Calculated properties

- Li6AsO5Cl [F-43m], +2.25% biaxial strain in the (001) plane, other dimensions held: GGA-PBEsol average nearest-neighbor distance 1.951 Å, minimum first-shell coordination distance d_min of Li 1.970 Å, maximum first-shell bond length around lithium 1.992 Å
- yttrium disilicate (Y2Si2O7) [P2_1/m]: GGA-PBEsol minimum distance from Y to any other atom 2.197 Å
- ordered Si0.5Sn0.5 [P6_3mc]: optB88-vdW (remark: without LO-TO splitting) highest Γ-point phonon frequency 342 cm⁻¹
- HfZrSe4 [I-4m2]: GGA-PBE average volume per atom 27.1 Å^3/atom
- hexagonal lanthanum oxysulfide, +0.75% biaxial strain in the (0001) plane: PBE0 calculated min. direct gap 5.242 eV
- thortveitite-type indium germanate, at 7.5 GPa: revPBE+D3(BJ) average volume per atom 12.6 Å^3/atom; vs experimental value: In2Ge2O7 (C2/m) at ambient pressure: volume 12.73 Å³/atom (300 K, diffraction)
- GaAlNP [Pmm2]: GGA-PBEsol ΔHf -0.50 eV per atom
- MgZnSSe [P3m1], +2.4% biaxial strain in the (0001) plane: GGA-PBEsol lowest zone-center optical phonon frequency (negative if imaginary) 69.22 cm⁻¹, direction-averaged optical dielectric constant 5.569, orientationally averaged refractive index in the long-wavelength limit 2.360
- cubic SRO [Pm-3m]: WC total magnetic moment per atom 0.32 μ_B/atom; vs experimental value: SrRuO3 (orthorhombic distorted perovskite (GdFeO3 type), Pnma): saturation moment per atom 0.28 μB (high-field magnetization)
- Pb2HfTiO6 (lead hafnium titanium oxide) [P4mm], -1.5% biaxial strain in the (001) plane: LDA average volume per atom 12.8 Å^3/atom
- CuGaS2 [P63/mmc]: GGA-PBE ΔHf -0.39 eV per atom
- intermetallic RuCoPdNi [Pmmm]: GGA-PBE ΔHf 0.20 eV per atom
- silver sulfide (Ag2S) [Cmcm], -1.6% biaxial strain in the (001) plane: SCAN calculated band gap 1.47 eV; vs experimental value: unstrained Ag2S (α, acanthite, P21/c): band gap 0.9 eV (300 K, direct)
- intermetallic RuCuGa4 [Pmmm]: LDA average volume per atom 14.9 Å^3/atom
- Tl2LiSbI6 [Fm-3m]: GGA-PBEsol electron band mass 0.35 m0
- BaSrZrTiO6 [Pmm2]: LDA (remark: doubtful) hole effective mass (harmonic mean over directions) 1.248 m0